DFT results

[HSEsol] Rb2AgCuCl6 in I4/mmm: net magnetization = 0.0 μ_B/atom
[r2SCAN] lithium borofluoride in R3: crystal density = 1.86 g/cm3, atomization energy per atom = 5.03 eV/atom; vs measured: LiBF4 (orthorhombic): density = 1.967 g/cm³
[r2SCAN] LaNi in Fm-3m: average volume per atom = 24 Å³ per atom
[r2SCAN] TaNi6Al in P4/mmm: formation energy = -0.4 eV/atom
[r2SCAN] KGd2CuS4 in Cmcm: bulk modulus K = 56 GPa
[HSE06] Mg3PoSe2 in P63/mmc: calculated E_gap = 0.9 eV
[r2SCAN] Ba3Y4O9 in R3: calculated E_gap = 4.2 eV; vs measured: band gap = 5.59 eV (powder, diffuse reflectance)
[r²SCAN+U] Cs4Ni3F10 in Cmce: largest local moment = 1.73 μB, spontaneous magnetization = 0.00 T, energy of the lowest non-ferromagnetic order relative to the ferromagnetic state = -14 meV per magnetic atom
[r²SCAN+U] lithium iron(II) arsenate in Pc: average volume per atom = 13 Å³ per atom
[HSE06] Ag4I3Br in I4/mmm: calculated E_gap = 1.6 eV
[r2SCAN] Ir3AsS4 in Cc: net magnetization = 0.0 μ_B/atom
[r²SCAN+rVV10] AgH4BO4 in Pba2: calculated E_gap = 2.7 eV
[r²SCAN+U] FeTiO3 in Cmcm: net magnetization = 0.0 μ_B/atom
[PBEsol+DMFT at 600 K] Ba2CoMnO6 in P2/c: relative spectral weight of the magnetic ions at the poorer edge of that gap = 0.0 %
[r²SCAN+rVV10] K2CoSe2 in Ibam: largest local moment = 2.28 μB, spontaneous magnetization = 0.00 T, energy of the lowest non-ferromagnetic order relative to the ferromagnetic state = -108 meV per magnetic atom
[r2SCAN] Ra2BaMoO6 in C2/m: calculated minimum direct band gap = 2.62 eV
[r²SCANh] γ-lithium metaborate: formation energy = -2.6 eV/atom; vs measured: LiBO2 (P21/c): formation enthalpy = -1022 kJ/mol (at 298 K)
[r²SCAN+rVV10] CsMg4Sb2P in P4/mmm: formation energy = -0.7 eV/atom
[a fit to the RPA's screening (on r²SCAN's bands)] K4PbO3 in P-1: screening parameter = 1.21 Å⁻¹
[PBE] LuFeH3 in Cmcm: crystal density = 8.91 g/cm3, decomposition energy (negative if stable) = 81 meV/atom, atomization energy per atom = 3.56 eV/atom, electronic density of states at the Fermi level N(E_F) = 0.16 per eV per atom
[r2SCAN] LuSiO2N in P21: formation energy = -2.7 eV/atom
[r2SCAN] PbV2O6 in Cc, no spin: crystal density = 5.42 g/cm3, atomization energy per atom = 5.50 eV/atom; vs measured: PbV2O6 (Pnma): density = 5.88 g/cm³
[r²SCAN+rVV10] BaCa2Br6 in I-42m: crystal density = 3.48 g/cm3, decomposition energy (negative if stable) = 101 meV/atom, atomization energy per atom = 4.01 eV/atom
[HSEsol] CsTlWO4 in P3m1: calculated minimum direct band gap = 4.58 eV, calculated SOC-corrected band gap = 4.24 eV, crystal density = 6.50 g/cm3, decomposition energy (negative if stable) = -1 meV/atom
[r2SCAN] Ag2FeIO6 in P21/c: crystal density = 7.14 g/cm3, decomposition energy (negative if stable) = 101 meV/atom, atomization energy per atom = 3.40 eV/atom
[r²SCAN+U] LiMnWCl6 in P312 (remark: the magnetic order is undecided): net magnetization = 0.0 μ_B/atom
[LDA against the same mixture relaxed again] Li3DyS3 in P-31m, compare: mixture: LDA energy relative to the mixture of competing phases = 42 meV/atom
[r2SCAN] Zr2AuAl3 in R-3m: crystal density = 7.21 g/cm3, decomposition energy (negative if stable) = -38 meV/atom, atomization energy per atom = 4.95 eV/atom, electronic density of states at the Fermi level N(E_F) = 0.50 per eV per atom
[r2SCAN] Eu3(AsO4)2 in R-3m (remark: the magnetic order is undecided): largest local moment = 6.81 μB, spontaneous magnetization = 1.36 T, modulus of the electron spin polarization P(E_F) = 97 %, energy of the lowest non-ferromagnetic order relative to the ferromagnetic state = 2 meV per magnetic atom
[PBE] CrSn2 in C2/c: formation energy = 0.1 eV/atom
[r2SCAN] HfV2 in I41/amd: crystal density = 9.26 g/cm3, decomposition energy (negative if stable) = 29 meV/atom, atomization energy per atom = 5.21 eV/atom, electronic density of states at the Fermi level N(E_F) = 1.24 per eV per atom; vs measured: HfV2 (Laves C15, Fd-3m): density = 9.3 g/cm³
[r2SCAN] MnFeScO4 in P4122: net magnetization = 0.0 μ_B/atom